LaPtSi in I41md was studied in vdW-DF-cx, where its electronic DOS in a window of about ±0.2 eV centered on the Fermi energy equals 0.649 states/eV per atom. BeHgCdTe3 in Imm2 was studied in GAM, where its mh* (harmonic average over directions) equals 0.120 m_0. Within PBEsol, Y2ScAlO6 in R-3 is found to have a cell volume per atom of 11 Å3/atom. RhPdCuAl in F-43m ((111) biaxial strain, ε = +1%) was studied in PBEsol, where its calculated VBM–CBM gap equals 0.0 eV. Y2CuSn in P4/mmm was studied in GAM (remark: doubtful: it relaxed to a cell whose proportions differ from the given one's by over 8%), where its basal-plane ρλ equals 16.69 10⁻¹⁶ Ω m² and its ρλ along the c-axis equals 19.44 10⁻¹⁶ Ω m². alpha-B in R-3m was studied in PET-OMat-S (machine-learned potential), where its softest optical mode frequency at q = 0 (negative if unstable) equals 505.0 cm⁻¹. Within PBEsol, MgZn7O8 in P3m1 is found to have a cell volume per atom of 12 Å3/atom. Within MS2, KAuSe in Cmcm is found to have a cell volume per atom of 30 Å3/atom. Experiment gives it a volume of 29.27 Å³/atom (diffraction). Within HSE06, MgPb3SnS5 in R3m (-1.2% [0001] uniaxial strain) is found to have a calculated lowest direct bandgap of 0.705 eV, a strain energy per atom of 0.739 meV atom⁻¹ and a σ (uniaxial, tension positive) of -0.807 GPa. Within r2SCAN, LuScIn2N4 in Cmmm is found to have a cell volume per atom of 13 Å3/atom. Within MACE-MPA-0+D3(BJ) (machine-learned potential), LiSr2AgO4 in P4/mmm (remark: without LO-TO splitting) is found to have a maximum zone-center phonon frequency (no LO-TO splitting) of 550 cm⁻¹. Ag3Ga2 in P-3m1 was studied in HSE06, where its calculated VBM–CBM gap equals 0.0 eV.